Ba1 O6 Sr1 Ti2 [Imm2] ((001) in-plane biaxial strain of -0.75%) was studied in PBEsol, where its volume equals 12.1 Å³/atom.
Re1 Se8 W3 [P$\bar{6}$m2] (uniaxially strained by -1.6% along [11$\bar{2}$0]) was studied in PBE+D3(BJ), where its volume equals 19.5 Å³/atom.
Nb1 O5 W1 [Pmmm] was studied in PBEsol (remark: doubtful), where its volume equals 13.4 Å³/atom.
Ge1 Ta1 [R$\bar{3}$m] was studied in LDA, where its volume equals 18.6 Å³/atom.
Mo1 Nb1 S6 W1 [Cm] ((010) in-plane biaxial strain of -3%) was studied in r2SCAN+D3(BJ), where its volume equals 17.3 Å³/atom.
Within PET-OMat-S (machine-learned potential), PtPdSi2 [Pmn21] (-3% biaxial strain in the (001) plane) is found to have a volume of 14.8 Å³/atom.
Pb2SnTiO6 [Amm2] was studied in PBEsol, where its volume equals 13.1 Å³/atom.
Within PBEsol, SrFeO2 [P4/mmm] is found to have a volume of 12.9 Å³/atom. When it is measured, the volume is 13.84 Å³/atom (diffraction).
As2 Ga1 In3 N2 [P$\bar{4}$m2] was studied in MACE-MPA-0 (machine-learned potential), where its volume equals 20.5 Å³/atom.
N3 Ta1 Ti1 W1 [P$\bar{6}$] was studied in MACE-MPA-0 (machine-learned potential), where its volume equals 10.7 Å³/atom.
Within PBE, Ce2Pt2CdPb [Cm] (+3% biaxial strain in the (001) plane) is found to have a volume of 25.7 Å³/atom.
Within r2SCAN, Co5 Fe4 Ni1 [P4/mmm] (uniaxially strained by +1.5% along [100]) is found to have a volume of 11.3 Å³/atom.